Calculated properties

Compound	Symmetry	Case	Theory	Remark	Result	measured
Ti2YLaO6	P4/mmm, No. 123	-	SevenNet-0 (machine-learned potential)	without LO-TO splitting	top optical phonon 664 cm⁻¹	-
VW4N5	I4/m, No. 87	at 1.5 GPa	PBEsol	-	spin polarisation near the Fermi level 54.47 %	-
GaInSc2O6	R32, No. 155	R32 site ordering, fraction of unlike pairs = 100%	PBE	-	volume 11.9 Å³ per atom	-
hafnium orthosilicate	P-6m2, No. 187	-	PBEsol	-	lowest optical phonon at the zone centre (negative if imaginary) 13.14 cm⁻¹; mean electronic relative permittivity 2.262; long-wavelength refractive index (mean over directions) 1.504; birefringence (extraordinary less ordinary index) 0.006	HfSiO4 (phase not stated): electronic permittivity = 3.8
HfZr3S8	I-42m	-	SevenNet-l3i5 (machine-learned potential)	-	energy of formation -1.33 eV per atom	-
Mg2CdHg2Te5	I-4m2	-3% biaxial strain in the (110) plane	PET-MAD-S 1.6 (machine-learned potential)	-	volume 34.0 Å³ per atom	-
SnAs2S2Te2	I-4m2, No. 119	-	PBE	-	energy of formation 0.13 eV per atom	-
HgCdSTe	P3m1, No. 156	(0001) biaxial strain, ε = +1%	Stillinger-Weber (force field)	without LO-TO splitting	top optical phonon 323 cm⁻¹	-
HfZrTi2Si4	Pm	+3% biaxial strain in the (010) plane	vdW-DF	-	volume 17.4 Å³ per atom	-
BiHg3	Fm-3m, No. 225	-	PBEsol	without LO-TO splitting	top optical phonon 60 cm⁻¹	-
alpha-cristobalite germania	-	-	HSE06@PBE	-	theoretical smallest direct gap 5.101 eV	GeO2 (rutile, P42/mnm): band gap = 4.6 eV (single crystal, spectroscopic ellipsometry)
Pb3Se2Te	Immm, No. 71	-	PET-OMAD-S (machine-learned potential)	-	energy of formation -0.47 eV per atom	-
In	I4/mmm	-	PET-OMAD-S (machine-learned potential)	-	elastic constant C11 36.85 GPa; elastic constant C12 44.74 GPa; elastic constant C13 38.15 GPa; elastic constant C33 40.76 GPa; elastic constant C44 10.71 GPa	C11 = 45.2 GPa (tetragonal, single crystal), C12 = 39.5 GPa (single crystal, 293 K), C13 = 40.4 GPa (tetragonal, single crystal, 300 K, adiabatic), C33 = 44.9 GPa (tetragonal, single crystal), C44 = 6.52 GPa (tetragonal, single crystal)
GeSi2O6	C222, No. 21	(001) biaxial strain, ε = -1.5%	HSE06@PBE	-	theoretical band gap 6.41 eV	-
Pt2CoCa7O12	C2, No. 5	-	PBE+U	-	energy of formation -2.55 eV per atom	-
yttrium orthoaluminate	R-3c, No. 167	uniaxially strained by +0.5% along [0001]	PET-OMat-S (machine-learned potential)	-	energy relative to the unstrained cell 0.271 meV/atom; uniaxial stress, positive in tension 1.621 GPa	-
Ti2TaC2Si	P-6m2, No. 187	uniaxially strained by +1.6% along [11-20]	AM05	-	density of states within about 0.4 eV of the Fermi level 0.355 states/eV per atom	-
Al2YN3	P-3m1, No. 164	-	r2SCAN	-	volume 10.3 Å³ per atom	-
BaSi6N8	Imm2, No. 44	+1% (100) biaxial strain, out-of-plane dimension fixed	HSE06@PBE	-	theoretical smallest direct gap 4.939 eV	-
AlIn2P2As	Imm2, No. 44	-	PET-OMAD-S (machine-learned potential)	-	volume 24.5 Å³ per atom	-
AgSn3	Pm-3m	-	r2SCAN	-	mean Fermi velocity 8.976 10⁵ m/s	-
1T-SnSSe	-	-	LDA	-	energy of formation -0.49 eV per atom	-
PbCdSeTe	R3m, No. 160	-	MACE-MPA-0 (machine-learned potential)	-	elastic constant C44 15.52 GPa; Poisson's ratio (Hill average) 0.326; longitudinal speed of sound in a polycrystal 2.784 km/s; transverse speed of sound in a polycrystal 1.416 km/s; elastic Debye temperature 153.1 K	-
CsCl-type rubidium bromide	Pm-3m, No. 221	-	GW (G₀W₀@LDA)	-	theoretical band gap 6.34 eV	RbBr (NaCl structure, Fm-3m): band gap = 7.2 eV